Simulation summary

Crystal, Space group, System, Theory, Remark, Result, measured
hexagonal Co6MoNb, P-6m2, at 2.5 GPa, DFT-PBEsol, -, volume 11.2 Å³ per atom, -
wurtzite zinc monoxide, -, "uniaxial strain ∥ [11-20]: +1.5%, transverse dimensions constant", PBE+D3, -, lowest optical phonon at the zone centre (negative if imaginary) 104.5 cm⁻¹, -
hexagonal MoWSe4, P-6m2, -, GFN1-xTB (tight binding), -, computed band gap 1.10 eV, "Mo0.5W0.5Se2 (monolayer, P63/mmc): optical gap 1.57 eV (monolayer, 300 K, photoluminescence)"
trigonal Nb4Ta3ZrN8, P3m1, ε_biax = +1% in the (0001) plane, DFT-PBE, -, volume 11.0 Å³ per atom, -
cubic nickel cobalt sulphide (NiCo2S4), Fd-3m, -, RPBE, -, density of states within about 0.4 eV of the Fermi level 0.633 states/eV per atom, -
rhombohedral NbTaLi2O6, R-3, ε_biax = -2% in the (0001) plane, DFT-PBEsol, -, "energy relative to the unstrained cell 7.257 meV/atom; mean in-plane stress, positive in tension -5.186 GPa", -
tetragonal GaSc2YN4, I4/mmm, -, DFT-PBEsol, -, hole mass (harmonic mean over directions) 0.422 m_e; shear modulus (Hill average) 122.3 GPa; Young's modulus (Hill average) 303.4 GPa; elastic constant C11 332.1 GPa; elastic constant C12 88.89 GPa, -
cubic scandium(III) fluoride (ScF3), Fm-3m, -, DFT (LDA), -, lowest optical phonon at the zone centre (negative if imaginary) -194.2 cm⁻¹, -
tetragonal NbHfC2, P4/mmm, -, DFT-PBE, -, computed band gap 0.00 eV, -
rhombohedral BiLi6RbO6, R-3m, in the unit cell of KLi6BiO6, DFT-PBE, -, lowest optical phonon at the zone centre (negative if imaginary) 84.53 cm⁻¹; mean electronic relative permittivity 3.882; long-wavelength refractive index (mean over directions) 1.970, -
orthorhombic SiCO4, Cmmm, -, r²SCAN+rVV10, -, hole mass (harmonic mean over directions) 1.667 m_e, -
cubic Sn5C3, P-43m, -, DFT (LDA), without LO-TO splitting, highest zone-center phonon 499 cm⁻¹, -
monoclinic In5LiTe8, C2, -, DFT-PBEsol, -, hole mass (harmonic mean over directions) 0.233 m_e, -
tetragonal Ca2Rb3Cl7, I4/mmm, ε_biax = -2% in the (110) plane, DFT-PBEsol, -, strain normal to the (110) plane 1.816 %, -
tetragonal ZnPd5Se, P4/mmm, -, DFT-PBEsol, without LO-TO splitting, highest zone-center phonon 231 cm⁻¹, -
tetragonal scheelite BiVO4, I41/a, -, DFT (r2SCAN), -, largest spin moment on one atom 0.000 μB, -
cubic BiCuRhLi, F-43m, -, DFT-PBEsol, -, density of states within about 0.2 eV of the Fermi level 0.589 states/eV per atom; mean Fermi velocity 5.292 10⁵ m/s, -
trigonal Zn2Cd2S3Se, P3m1, ε_biax = -3% in the (0001) plane, DFT-PBEsol, -, lattice constant a 3.875 Å; lattice constant c 13.48 Å; density 5.027 g/cm³; mean distance to the nearest neighbour 2.393 Å; shortest distance from Zn to its first shell of neighbours 2.292 Å; longest distance from Zn to its first shell of neighbours 2.433 Å, -
trigonal ZrSiC2, P3m1, -, DFT-PBE, -, hole mass (harmonic mean over directions) 0.635 m_e; shear modulus (Hill average) 29.45 GPa; Young's modulus (Hill average) 83.20 GPa; elastic constant C11 269.2 GPa; elastic constant C12 90.97 GPa, -
tetragonal Al4ZnPt, I422, "uniaxial strain ∥ [001]: +1.6%, transverse dimensions constant", DFT (LDA), -, mean distance to the nearest neighbour 2.602 Å; shortest distance from Zn to its first shell of neighbours 2.523 Å; longest distance from Zn to its first shell of neighbours 2.642 Å, -
rhombohedral SnSiCrO6, R3, -, rev-vdW-DF2, -, formation energy -2.05 eV per atom, -
orthorhombic Pt2VSi2Ge, Fmmm, -, DFT-PBE, -, magnetic moment 0.00 μB per atom, -
SnGe4Si7, Cm, +1.5% uniaxial strain along [010], DFT (r2SCAN), -, lattice constant a 20.51 Å; lattice constant b 4.020 Å; lattice constant c 6.845 Å; density 3.775 g/cm³; mean distance to the nearest neighbour 2.393 Å; shortest distance from Si to its first shell of neighbours 2.335 Å, -
orthorhombic InScTe2H2, Pmm2, -, DFT (LDA), "doubtful: the k-mesh, or the interpolation on it, may be too coarse", density of states within about 0.2 eV of the Fermi level 0.223 states/eV per atom, -
TaMoSe4, -, sheet, DFT-PBEsol, -, density of states within about 0.2 eV of the Fermi level 0.580 states/eV per atom, -
monoclinic Zn4Se2STe, Pm, ε_biax = -0.75% in the (010) plane, DFT-PBEsol, -, volume 22.6 Å³ per atom, -
corundum-type diindium trioxide, R-3c, ε_biax = +0.5% in the (10-10) plane, DFT-PBE, -, volume 13.3 Å³ per atom, unstrained In2O3 (R-3c): volume 12.61 Å³/atom (diffraction)
Bi2FeAlO6, P4/mmm, -, DFT-PBE, -, lattice constant a 5.403 Å; lattice constant c 3.775 Å; density 8.992 g/cm³; mean distance to the nearest neighbour 2.053 Å, -
trigonal SnCdAg2, P3m1, ε_biax = -1.5% in the (10-10) plane, MACE-MPA-0 (machine-learned potential), -, "energy relative to the unstrained cell 1.252 meV/atom; mean in-plane stress, positive in tension -0.756 GPa", -
trigonal K2Sb2TiS6, P-3, -, DFT-PBEsol, -, density 3.371 g/cm³; mean distance to the nearest neighbour 2.607 Å; lattice constant a 6.626 Å; lattice constant c 7.281 Å; mean distance from the Ti site to its 6 nearest neighbours 2.445 Å, -
CdMgCl4, -, "freestanding sheet, biaxial strain ε∥ = +1.5%", HSE06@PBE, -, ionization energy 8.92 eV, -
ZrHf2TiSe8, C222, -, DFT-PBEsol, doubtful: it includes the strain energy of another functional's geometry, formation energy -1.09 eV per atom, -